Calculated properties

Task: estimate the PBE result for CoPd3GeSi3 (Pm) (+2% biaxial strain in the (001) plane).
Answer: electronic density of states near the Fermi level (within about 0.2 eV) 0.309 states/eV per atom, energy difference ΔE with respect to the unstrained lattice 7.547 meV/atom and average in-plane stress (tensile positive) 4.012 GPa

Task: estimate the PBEsol result for TcOsO6 (P4/mmm) (under 4 GPa pressure).
Answer: electronic density of states near the Fermi level (within about 0.2 eV) 0.289 states/eV per atom

Task: estimate the rev-vdW-DF2 result for VHfCN (I-4m2) (on the lattice of TiHfCN).
Answer: electronic density of states near the Fermi level (within about 0.2 eV) 0.465 states/eV per atom

Q: What does PBE give for Ru3CoSi4 (Pm) (keeping the CoNi3Si4 lattice)?
A: The electronic density of states near the Fermi level (within about 0.2 eV) is 0.641 states/eV per atom.

Q: What does LDA give for CuSnO2 (P4mm) (remark: doubtful: it relaxed to a cell whose proportions differ from the given one's by over 8%)?
A: The electronic density of states near the Fermi level (within about 0.2 eV) is 0.469 states/eV per atom and the average v_F is 3.330 10⁵ m/s.

Q: What does PBEsol give for half-Heusler NiMnSb (F-43m) (at 20 GPa)?
A: The electronic density of states near the Fermi level (within about 0.2 eV) is 0.320 states/eV per atom, the average v_F is 6.784 10⁵ m/s, the electron spin polarization in an energy window around E_F is 36.96 %, the maximum spin magnetic moment on a single atom is 3.445 Bohr magnetons, the intraband plasma frequency ω_p (isotropic average) is 5.745 eV and the direction-averaged ρλ is 12.69 10⁻¹⁶ Ω m².
Measurements on NiMnSb (F-43m) find a plasma energy of 4.46 eV (film, 300 K, IR reflectance). Measurements on NiMnSb (half-Heusler, F-43m) at ambient pressure find an ordered moment of 3.85 μB (for Mn, spin moment only, XMCD sum rules).

Q: What does rev-vdW-DF2 give for CoGe (R-3m) (+0.5% biaxial strain in the (11-20) plane)?
A: The electronic density of states near the Fermi level (within about 0.2 eV) is 0.843 states/eV per atom, the average v_F is 3.432 10⁵ m/s, the electron spin polarization in an energy window around E_F is -18.40 % and the maximum spin magnetic moment on a single atom is 0.240 Bohr magnetons.

Task: estimate the r2SCAN result for Ta2LaNaO6 (P4/mmm) ((110) biaxial strain, ε = +2%).
Answer: electronic density of states near the Fermi level (within about 0.2 eV) 0.286 states/eV per atom

Task: estimate the WC result for orthorhombic NiSi (Pnma) (+6.75% shear, axes [010] and [100]).
Answer: electronic density of states near the Fermi level (within about 0.2 eV) 0.259 states/eV per atom

Task: estimate the PBE result for CdPr3C (Pm-3m).
Answer: electronic density of states near the Fermi level (within about 0.2 eV) 4.119 states/eV per atom, electron spin polarization in an energy window around E_F 76.36 % and maximum spin magnetic moment on a single atom 1.973 Bohr magnetons

Task: estimate the LDA result for Bi2Te3-type In2Te3 (R-3m) ((0001) biaxial strain, ε = -1.2%).
Answer: electronic density of states near the Fermi level (within about 0.2 eV) 0.308 states/eV per atom

Q: What does BLYP give for WHfO4 (Cmmm) ((001) in-plane biaxial strain of -1.5%, no out-of-plane cell relaxation)?
A: The electronic density of states near the Fermi level (within about 0.2 eV) is 0.799 states/eV per atom, the energy difference ΔE with respect to the unstrained lattice is 9.477 meV/atom and the average in-plane stress (tensile positive) is -7.789 GPa.

Q: What does PBEsol give for L12 Fe3Pt?
A: The electronic density of states near the Fermi level (within about 0.2 eV) is 1.154 states/eV per atom, the electron spin polarization in an energy window around E_F is -35.64 %, the G_Hill is 62.14 GPa, the VRH Young's modulus is 167.5 GPa, the stiffness matrix element C11 is 220.8 GPa and the stiffness matrix element C12 is 164.9 GPa.

Task: estimate the GFN1-xTB (tight binding) result for Si-II (-2.4% axial strain in the [110] direction).
Answer: electronic density of states near the Fermi level (within about 0.2 eV) 0.520 states/eV per atom, average v_F 8.061 10⁵ m/s, energy difference ΔE with respect to the unstrained lattice 5.046 meV/atom and stress along the uniaxial loading direction (positive for tension) -3.947 GPa

Q: What does LDA give for RuCo3GeSi3 (R3) (+1.5% biaxial strain in the (0001) plane)?
A: The electronic density of states near the Fermi level (within about 0.2 eV) is 0.762 states/eV per atom, the electron spin polarization in an energy window around E_F is -18.57 % and the maximum spin magnetic moment on a single atom is 0.156 Bohr magnetons.

Q: What does WC give for CaBi2Pb (P4/mmm) (+1% uniaxial strain along [100], other dimensions held)?
A: The electronic density of states near the Fermi level (within about 0.2 eV) is 0.585 states/eV per atom and the average v_F is 6.792 10⁵ m/s.

Task: estimate the AM05 result for WC (P63mc) (+1% biaxial strain in the (0001) plane) (remark: doubtful).
Answer: electronic density of states near the Fermi level (within about 0.2 eV) 0.440 states/eV per atom

Task: estimate the PBEsol result for WVN2 (Pmm2) (under 5 GPa pressure).
Answer: electronic density of states near the Fermi level (within about 0.2 eV) 0.463 states/eV per atom and average v_F 4.099 10⁵ m/s

Task: estimate the PBE result for SnCe3 (Pm-3m).
Answer: electronic density of states near the Fermi level (within about 0.2 eV) 2.970 states/eV per atom, average v_F 1.474 10⁵ m/s, electron spin polarization in an energy window around E_F 38.40 % and maximum spin magnetic moment on a single atom 0.814 Bohr magnetons

Task: estimate the vdW-DF-C09 result for ordered In0.5Ga0.5O (P4mm) (remark: doubtful: it relaxed to a cell whose proportions differ from the given one's by over 8%).
Answer: electronic density of states near the Fermi level (within about 0.2 eV) 0.463 states/eV per atom

Task: estimate the r2SCAN result for ScRuBi2O6 (P4/mmm).
Answer: electronic density of states near the Fermi level (within about 0.2 eV) 0.269 states/eV per atom, electron spin polarization in an energy window around E_F -67.68 % and maximum spin magnetic moment on a single atom 1.078 Bohr magnetons

Q: What does PBEsol give for Al2Mo3Nb3 (R32) ((0001) biaxial strain, ε = -1%)?
A: The electronic density of states near the Fermi level (within about 0.2 eV) is 0.947 states/eV per atom, the energy difference ΔE with respect to the unstrained lattice is 3.505 meV/atom and the average in-plane stress (tensile positive) is -3.268 GPa.

Task: estimate the LDA result for InNiLi2 (F-43m) ((111) biaxial strain, ε = +2.4%).
Answer: electronic density of states near the Fermi level (within about 0.2 eV) 0.459 states/eV per atom, average v_F 6.799 10⁵ m/s, energy difference ΔE with respect to the unstrained lattice 8.325 meV/atom and average in-plane stress (tensile positive) 3.715 GPa

Task: estimate the PBE result for AgBaBi (P-6m2) (remark: doubtful).
Answer: electronic density of states near the Fermi level (within about 0.2 eV) 0.102 states/eV per atom

Q: What does LDA give for NiCoW2 (Fm-3m) (under 6 GPa pressure)?
A: The electronic density of states near the Fermi level (within about 0.2 eV) is 1.455 states/eV per atom.

Task: estimate the PBE result for CuCo (P63/mmc) (+0.8% axial strain in the [1-100] direction).
Answer: electronic density of states near the Fermi level (within about 0.2 eV) 0.988 states/eV per atom, average v_F 3.212 10⁵ m/s, electron spin polarization in an energy window around E_F -65.24 % and maximum spin magnetic moment on a single atom 1.572 Bohr magnetons

Task: estimate the PBEsol result for PtIn (Pm-3m).
Answer: electronic density of states near the Fermi level (within about 0.2 eV) 0.371 states/eV per atom and average v_F 9.820 10⁵ m/s

Q: What does PBE give for Ga4Cu3Ba (P4/mmm)?
A: The electronic density of states near the Fermi level (within about 0.2 eV) is 0.450 states/eV per atom.

Q: What does r2SCAN+rVV10 give for AlP (P-6m2) (at 2 GPa)?
A: The electronic density of states near the Fermi level (within about 0.2 eV) is 0.268 states/eV per atom, the average v_F is 12.49 10⁵ m/s and the relative enthalpy ΔH vs. the P63/mmc polymorph is -81.30 meV/atom.

Q: What does PBE give for Ga3Pt5 (Cmmm) (under 10 GPa pressure)?
A: The electronic density of states near the Fermi level (within about 0.2 eV) is 0.333 states/eV per atom.

Task: estimate the LDA result for TaHfB2 (P4/mmm) (keeping the HfTaC2 lattice).
Answer: electronic density of states near the Fermi level (within about 0.2 eV) 0.277 states/eV per atom and average v_F 8.393 10⁵ m/s

Task: estimate the PBE result for Ru3Pt2 (I4/mmm) ((001) biaxial strain, ε = -0.8%).
Answer: electronic density of states near the Fermi level (within about 0.2 eV) 1.126 states/eV per atom, energy difference ΔE with respect to the unstrained lattice 2.814 meV/atom and average in-plane stress (tensile positive) -3.929 GPa